Computed values

At the mBEEF level, the (100) surface plane of Ti2HfC [Cmmm] (9.2 Å film) shows a work function of 4.02 eV.

According to PET-OMat-S (machine-learned potential), cubic perovskite SrFeO3 [Pm-3m] has a bulk modulus of 128 GPa. In the lab, it shows a bulk modulus of 146 GPa.

According to hybrid DFT (HSE06), Sb substituting for As (site 1 of 2) in Y8SiAs4S3 [R-3m] (1 in 8) has a substitution energy of 1.14 eV.

At the DFT-PBEsol level, ZnSr2PAs [Cmc21] shows a formation energy of -0.97 eV per atom.

At the hybrid DFT (HSE06) level, the (001) surface plane of NiMnGe [Pnma] (14.0 Å film) (remark: doubtful: it includes the strain energy of another functional's geometry) shows a surface energy of 1.55 J/m².

According to DFT (r2SCAN), a neutral V_Mg center in AuMgKSe2 [P2/c] (30-atom cell, from the pure elements) has a formation energy of 4.12 eV.

At the MACE-MPA-0 (machine-learned potential) level, In3Ni3LuY2 [Amm2] shows a formation energy of -0.51 eV per atom.

According to DFT-PBEsol, a Dy_Y center in YB6 [Pm-3m] (1 in 8) has a lattice constant a of 4.077 Å, a mean distance from the doped site to its 24 nearest neighbours of 2.996 Å and a change in volume per atom of 0.153 %.

According to DFT (r2SCAN), a N_B center in Rh5Mg2B4 [Fmmm] (25% N) has a lattice constant a of 5.356 Å, a lattice constant b of 9.495 Å, a lattice constant c of 11.03 Å, a mean distance from the doped site to its 5 nearest neighbours of 2.066 Å and a change in volume per atom of -0.522 %.

At the rev-vdW-DF2 level, the (110) surface plane of AgPdSr2 [Fm-3m] (5.3 Å film) (remark: doubtful) shows a density of states within about 0.2 eV of the Fermi level of 0.563 states/eV per atom.

At the DFT (r2SCAN) level, a Cl_S center (site 2 of 2) in ordered CdS0.75Se0.25 [C2/m] (1 in 12) shows a substitution energy of -0.64 eV.

At the DFT (r2SCAN) level, an O_C center (site 2 of 2) in AlTa4C3 MAX phase (4.17% O) shows a lattice constant a of 3.119 Å, a lattice constant c of 24.24 Å, a mean distance from the doped site to its 6 nearest neighbours of 2.310 Å and a change in volume per atom of -0.107 %.